Computed values

Formula  Space group  System  Method  Remark  Result  experimental value
InGaO3  R3c, No. 161  biaxially strained by +1% in the (10-10) plane  HSE06@PBE  -  calculated Eg^dir 3.238 eV  unstrained InGaO3 (β-Ga2O3 type, C2/m): band gap = 3.3 eV (approximate)
AuAlF4  Cmmm, No. 65  constrained to the AgAlF4 lattice  PBE+D4  doubtful  hole effective mass mh* harmonically averaged over directions 1.601 m_e  -
Mg5Cd3S8  P222  -  PBEsol  -  a-axis length 5.694 Å; b-axis lattice constant 5.726 Å; unit-cell parameter c 11.45 Å; theoretical density 3.182 g cm⁻³; average nearest-neighbor distance 2.459 Å  -
Cd2ZnTe3  I-4m2, No. 119  -  PBE  -  arithmetic mean of the Voigt and Reuss shear moduli 15.57 GPa; Young's modulus (Voigt–Reuss–Hill average) 41.06 GPa; stiffness matrix element C11 61.95 GPa; stiffness matrix element C12 19.40 GPa; stiffness matrix element C13 31.23 GPa  -
In2AlAs2Sb  Imm2, No. 44  -  PET-OMat-S (machine-learned potential)  -  formation energy per atom -0.22 eV per atom  -
TaWCSi  C2/m  +1.2% biaxial strain in the (001) plane  SCAN  -  atomic volume 13.0 A^3/atom  -
CuAu-I-type GaSb0.5As0.5  -  P = 4 GPa  HSE06  -  calculated bandgap energy 0.56 eV  GaSb0.5As0.5 (alloy, F-43m) at ambient pressure: band gap = 0.81 eV
Li2Cu2NCl  Immm  +1% biaxial strain in the (010) plane  PBE  doubtful  electron effective mass m* 0.67 m_e  -
SnSSe  -  isolated sheet  LAK  -  calculated Eg^dir 2.006 eV  -
CsH2PO4 (cesium dihydrogen phosphate)  P21/m, No. 11  uniaxial strain ∥ [001]: -3%  PBEsol  -  calculated Eg^dir 5.471 eV  -
InGaAsSb  R3m, No. 160  -  PBE  -  atomic volume 29.8 A^3/atom  -
10H-silicon carbide  P3m1, No. 156  -  LDA  -  atomic volume 10.1 A^3/atom  volume = 10.34 Å³/atom (diffraction)